| Formula | Symmetry | System | Theory | Remark | Result | experiment |
|---|---|---|---|---|---|---|
| zinc-blende aluminum nitride | - | under uniaxial strain of -3% in the [110] direction | HSE06 | - | calculated minimum direct band gap 5.564 eV; strain energy 10.66 meV per atom; uniaxial tensile stress (negative in compression) -11.12 GPa | AlN (F-43m): smallest direct gap 5.93 eV (film, spectroscopic ellipsometry) |
| AuSr₂P | R3m | - | PBEsol+D3(BJ) | - | formation energy from the elements -0.79 eV/atom | - |
| Pt₂Ta₂HfS₁₀ | C2/m | - | rVV10 | - | formation energy from the elements -0.93 eV/atom | - |
| Mo₃V₂Ta | Cmmm | - | vdW-DF2 | - | mean density of states in a window of roughly ±0.2 eV centred on E_F 0.653 states/eV per atom | - |
| KLiBe2Sb2 | P-3m1 | - | HSE06 | - | calculated energy gap 1.58 eV | - |
| Ga₂Mg₂S₂Se₃ | P3̄m1 | - | rVV10 | - | Voigt–Reuss–Hill shear modulus 20.85 GPa; aggregate Young's modulus Y (VRH) 53.25 GPa; C11 92.84 GPa; C12 33.86 GPa; C13 15.76 GPa | - |
| BeNaP | P6̄m2 | - | PBEsol | - | average electron effective mass 0.39 m_e | - |
| LaK₂RbBr₆ | R3 | +1% biaxial strain parallel to (0001) | PBEsol | - | calculated energy gap 4.16 eV | - |
| Mo3Co | Pm-3n | - | HSE06 | doubtful; without LO-TO splitting | highest phonon wavenumber at q = 0 (without LO–TO splitting) 257 cm^-1 | - |
| C₂H₃HgClN | P2₁/m | - | HSE06+D3(BJ) | - | calculated energy gap 0.00 eV | - |
| Tl₄NaBr₃I₂ | C2/m | - | rev-vdW-DF2 | - | atomic volume 37.9 Å³/atom | - |
| zirconium trisulfide | P2₁/m | under uniaxial strain of +1.5% in the [100] direction | r2SCAN+D3(BJ) | - | maximum first-shell bond length around zirconium 2.750 Å; mean transverse normal strain -0.215 % | - |
| chromium(II) sulfide | P6₃/mmc | - | HSE06 | not the ground state; doubtful | atomic volume 16.7 Å³/atom | volume 14.81 Å³/atom (diffraction) |
| MgY2Rh2 | Immm | - | HSE06 | - | atomic volume 20.7 Å³/atom | - |
| SnCuAu₂ | Pm | - | LDA | doubtful: it includes the strain energy of another functional's geometry | formation energy from the elements 0.01 eV/atom | - |
| Pb₄Sr | I4/mmm | - | r²SCAN | - | atomic volume 35.5 Å³/atom | - |